Simulation summary

## β-cobalt aluminide, P = 12 GPa
PBE results
bulk modulus: 230 GPa
experiment: CoAl (CsCl type, Pm-3m) at ambient pressure: bulk modulus 162 GPa

## InAlO3 (R3m)
PBE results
bulk modulus: 183 GPa

## Al3P2As (P3m1)
PBEsol results
bulk modulus: 82 GPa

## Al3BN2P2 (P-4m2), uniaxial strain ∥ [001]: +0.8%
PBEsol results
bulk modulus: 150 GPa

## GaAl3N4 (P-4m2), uniaxial strain ∥ [001]: +2%
PBEsol results
bulk modulus: 193 GPa

## B2NP (P3m1), [11-20]–[1-100] shear strain: +1.8%
PBEsol results
bulk modulus: 221 GPa

## C15 LaPt2 (Fd-3m)
PBEsol results
bulk modulus: 165 GPa

## Sn2SiO4 (Fd-3m)
PBEsol results
bulk modulus: 132 GPa

## BaZn (Pm-3m)
PET-OMAD-S (machine-learned potential) results
bulk modulus: 23 GPa

## ZrMoN2 (P-6m2)
PBEsol results
bulk modulus: 304 GPa

## MoTaC2 (R3m)
PBEsol results
bulk modulus: 244 GPa

## L12 Pt3Sc (Pm-3m)
PBEsol results
bulk modulus: 228 GPa

## NiIn2 (I4/mcm)
MACE-MPA-0 (machine-learned potential) results
bulk modulus: 72 GPa

## rock-salt LaS (Fm-3m)
PBEsol results
bulk modulus: 90 GPa
experiment: bulk modulus 89 GPa (powder, synchrotron X-ray diffraction in a diamond anvil cell)

## zinc-blende aluminum arsenide
PBEsol results
bulk modulus: 72 GPa
experiment: bulk modulus 75.3 GPa

## KSnBi (P6_3mc)
PBEsol results
bulk modulus: 21 GPa